Computed values

lead iodide in P6₃mc, #186, neutral iodine-site vacancy (VI) (site 3 of 4), Pb-rich environment, 36 atoms per supercell; PBE+D3(BJ); energy of formation 1.34 eV
rutile titanium dioxide, (001)-oriented surface, 7.4 Å thin film; HSE06; calculated direct band gap 3.218 eV [expt.: bulk TiO2 (rutile, P42/mnm): smallest direct gap = 3.2 eV]
SnMgO₂ in P2₁/m, #11; MACE-MPA-0 (machine-learned potential); E_f -1.94 eV/atom
ordered In₀.₄Ga₀.₆As in C2, #5, (100)-oriented surface, 4.6 Å thin film; MACE-MPA-0 (machine-learned potential); surface energy γ 0.69 J m⁻²
Cs₄Si₂As₃P in Cm, #8; GGA-PBEsol; average distance between P and its 2 nearest neighbours 2.281 Å; average distance between As and its 2 nearest neighbours 2.397 Å
In₄AsN₂Sb in Pmm2, #25; PET-MAD-S 1.6 (machine-learned potential); E_f 0.05 eV/atom
CdCl2-type cobalt chloride, two-dimensional crystal, 1-layer-thick film; vdW-DF-cx; calculated energy gap 0.00 eV [expt.: CoCl2 (R-3m): band gap = 3.9 eV (film, 1 layer, scanning tunnelling spectroscopy at low temperature)]
ordered Ga₀.₅Al₀.₅N in Pmn2₁, #31, (100)-oriented surface, 6.3 Å thin film; HSE06@PBE; calculated direct band gap 3.441 eV